Simulation summary

HSE06 predicts that a (110)-oriented film of PdAu8 (approx. thickness: 12 Å, orientation: {100} (parent cubic basis), substitution: Pt for outermost Au) has a calculated band gap of 0.00 eV.

GAM gives Se on the S site (next to 3 W) in a sheet of TaW2SnS8 (substitution level 1/32) (remark: doubtful) a WF of 5.75 eV.

LDA gives Cu on the Zn site in BeZnI4 in No. 23 (substitution level 1/8) a net magnetic moment of the simulation cell (spin only) of 1 Bohr magnetons and a largest single-site spin moment (m_max) of 0.323 Bohr magnetons.

r2SCAN predicts that ZrRhAs in No. 62 has an a of 6.652 Å, a lattice parameter b of 3.927 Å, a c-axis length of 7.583 Å, a theoretical density of 9.022 g/cm^3, an average nearest-neighbour interatomic distance of 2.592 Å and a shortest interatomic contact of 2.504 Å.

HSE06 predicts that Cu8Sb(110) in No. 139 (11.0 Å thick film) has a WF of 4.36 eV.

HSE06 gives L12 uranium trialuminide a density of states N(E) averaged over approximately EF ± 0.4 eV of 0.348 states/eV per atom and a largest single-site spin moment (m_max) of 2.367 Bohr magnetons.

PBEsol gives chalcopyrite copper aluminum disulfide in No. 122 a calculated widest gap in the density of states around EF of 1.764 eV and a calculated energy of the lowest unoccupied state relative to the highest occupied state of 1.764 eV. Experimentally, it has a band gap of 3.55 eV (as the free exciton's energy, at 10 or 77 K, by photoluminescence, on a single crystal).

optB88-vdW gives TaW4Ir5 in No. 123 (remark: doubtful: it includes the strain energy of another functional's geometry) an enthalpy of formation of -0.35 eV/atom.